DFT results

1. SrCu2O3 (Pmmn): DFT (PBEsol) formation energy -1.34 eV per atom
2. CdHgSTe (#156): PW91 (remark: doubtful: it includes the strain energy of another functional's geometry) formation energy -0.30 eV per atom
3. TaNbS2Se2 (Cm): PET-MAD-S 1.6 (machine-learned potential) (remark: doubtful: it includes the strain energy of another functional's geometry) formation energy -1.08 eV per atom
4. SrLaBi (#139): PET-MAD-S 1.6 (machine-learned potential) formation energy -0.94 eV per atom
5. NbW₂S₆ (#8), two-dimensional structure, number of layers: 1: MACE-MPA-0 (machine-learned potential) (remark: doubtful: it includes the strain energy of another functional's geometry) formation energy -0.90 eV per atom
6. L12-ordered AgAu₃: PET-MAD-S 1.6 (machine-learned potential) formation energy -0.03 eV per atom
7. YLuSi₂O₇ (#5): MACE-MPA-0 (machine-learned potential) formation energy -3.43 eV per atom
8. 2H-WSSe, two-dimensional structure, number of layers: 1: PET-MAD-S 1.6+D3(BJ) (machine-learned potential) formation energy -0.72 eV per atom
9. Pt₂Pd₂AlZn₃ (#42): DFT (PBE) (remark: doubtful: it includes the strain energy of another functional's geometry) formation energy -0.63 eV per atom
10. Zr₂Ga (#140): DFT-LDA (remark: doubtful: it includes the strain energy of another functional's geometry) formation energy -0.50 eV per atom [experiment: formation enthalpy -160 kJ/mol, or -0.553 eV per atom (give or take 0.022, by direct synthesis calorimetry)]
11. GaInO3 (R3c): DFT (PBE) formation energy -1.65 eV per atom
12. CoIrPt₄Ni₂Si₈ (#8): PET-OMat-S (machine-learned potential) formation energy -0.61 eV per atom
13. In9AlGa2N12 (P31m): DFT-LDA formation energy -0.37 eV per atom
14. PbSiGe₂ (#160): DFT (PBE) formation energy 0.22 eV per atom
15. Ga₄Al₃InN₈ (#166): PET-OMat-S+D3(BJ) (machine-learned potential) formation energy -0.52 eV per atom
16. BiAs₃SeTe₅ (#8): PBE+D3(BJ) formation energy -0.05 eV per atom